| crystal | space group | system | theory | remark | result | measured |
|---|---|---|---|---|---|---|
| Zn4CdS5 | P3m1 | +1% (0001) biaxial strain | DFT (PBE) | - | harmonic mean of the directional hole effective masses 0.647 m_e | - |
| Heusler InCu2Tm | - | - | PBE+U | - | density of electronic states g(E) within roughly 0.2 eV on either side of the Fermi level 2.272 states/eV per atom; mean Fermi velocity ⟨v_F⟩ 1.360 10⁵ m/s; spin polarization around the Fermi energy -80.09 %; maximum spin magnetic moment on a single atom 1.476 Bohr magnetons | - |
| Nb2AgLiO6 | R3 | +3.6% (0001) biaxial strain | DFT (PBE) | - | E_strain 25.75 meV atom⁻¹; average in-plane stress (tensile positive) 8.939 GPa | - |
| L21 SnRh2Ni | - | - | DFT (PBE) | - | density of electronic states g(E) within roughly 0.2 eV on either side of the Fermi level 1.286 states/eV per atom; mean Fermi velocity ⟨v_F⟩ 1.785 10⁵ m/s; spin polarization around the Fermi energy -74.03 %; maximum spin magnetic moment on a single atom 0.641 Bohr magnetons; orientationally averaged unscreened plasma frequency 3.953 eV; direction-averaged ρλ 10.64 10⁻¹⁶ Ω m² | - |
| delta-TiH2 | Fm-3m | - | DFT (PBE) | - | mean atomic volume 7.2 Å3/atom | volume = 7.42 Å³/atom (diffraction) |
| monoclinic WZnO4 | - | uniaxially strained by -0.75% along [100] | WC | - | computed bandgap energy 2.81 eV | - |
| VLiI4 | - | 2D slab | DFT (PBE) | not the ground state; doubtful | density of electronic states g(E) within roughly 0.4 eV on either side of the Fermi level 0.573 states/eV per atom | - |
| Al2Cu5Pt | R-3m | under 6 GPa pressure | DFT (PBE) | - | density of electronic states g(E) within roughly 0.2 eV on either side of the Fermi level 0.261 states/eV per atom | - |
| NbTaK2O6 | R3m | +1.5% (0001) biaxial strain | PET-OMAD-S (machine-learned potential) | - | E_strain 5.244 meV atom⁻¹; average in-plane stress (tensile positive) 4.277 GPa | - |
| Ni2PtTiSi4 | Pm | - | DFT (PBE) | - | heat of formation -0.43 eV atom⁻¹ | - |
| AlCdS2Cl | P2/m | under 1.5 GPa pressure | DFT (r2SCAN) | - | harmonic mean of the directional hole effective masses 0.875 m_e | - |
| PdPtCo2 | Pmmm | - | SevenNet-0 (machine-learned potential) | - | lowest zone-center optical phonon frequency (negative if imaginary) 64.56 cm⁻¹ | - |
| BAl3As4 | Pm | - | DFT (PBE) | - | computed lowest direct bandgap 0.500 eV | - |
| CdGdCsSe3 | Cmcm | - | PBE+U | - | maximum spin magnetic moment on a single atom 6.870 Bohr magnetons | - |
| GeC5 | P3m1 | -1.2% (0001) biaxial strain | DFT (PBEsol) | - | mean atomic volume 7.4 Å3/atom | - |
| SnSi5C4Ge2 | Cm | +0.75% (010) biaxial strain | DFT (PBEsol) | - | density of electronic states g(E) within roughly 0.4 eV on either side of the Fermi level 0.145 states/eV per atom; E_strain 1.356 meV atom⁻¹; average in-plane stress (tensile positive) 2.087 GPa | - |
| FeCrSi2 | P21 | +3% uniaxial strain along [100], other dimensions held | DFT (PBE) | - | density of electronic states g(E) within roughly 0.2 eV on either side of the Fermi level 0.756 states/eV per atom; spin polarization around the Fermi energy -26.86 %; maximum spin magnetic moment on a single atom 0.733 Bohr magnetons | - |
| HfTiSr2O6 | P4mm | - | DFT-LDA | - | heat of formation -3.68 eV atom⁻¹ | - |
| NbVN2 | P3m1 | - | DFT-LDA | - | density of electronic states g(E) within roughly 0.2 eV on either side of the Fermi level 0.518 states/eV per atom; mean Fermi velocity ⟨v_F⟩ 2.823 10⁵ m/s | - |
| SnO | - | sheet, +3% uniaxial strain along a shortest lattice vector, other dimensions held | DFT (r2SCAN) | - | σ_2D (uniaxial, tensile positive) 1.237 N/m | - |
| AlInSb2 | R3m | - | DFT (PBEsol) | - | lowest zone-center optical phonon frequency (negative if imaginary) 37.46 cm⁻¹ | - |
| Pb2MgMoO6 | I4/m | -2% biaxial strain in the (001) plane | DFT-LDA | - | E_strain 6.658 meV atom⁻¹; average in-plane stress (tensile positive) -4.488 GPa | - |
| SnInAg | Imm2 | - | DFT (PBEsol) | - | mean atomic volume 22.5 Å3/atom | - |
| Ni2YLaS6 | P4/mmm | - | DFT (PBE) | - | density of electronic states g(E) within roughly 0.2 eV on either side of the Fermi level 0.549 states/eV per atom | - |